Computed values

Crystal & Symmetry & Case & Method & Calculated min. direct gap [eV] & expt. \\
\hline
K2LiBiCl6 & P4/mmm & - & HSE06@PBE & 2.170 & - \\
GaAlBN3 & P3m1 & - & DFT-HSE06 & 4.752 & - \\
Ga3PAs2 & I-4m2 & - & GW (G0W0@PBEsol) & 1.334 & - \\
h-BN & P6_3/mmc & +0.8% uniaxial strain along [11-20] & HSE06@PBE & 4.780 & BN (hexagonal (h-BN), P63/mmc): smallest direct gap 6.4 eV (film, 300 K, photocurrent spectroscopy) \\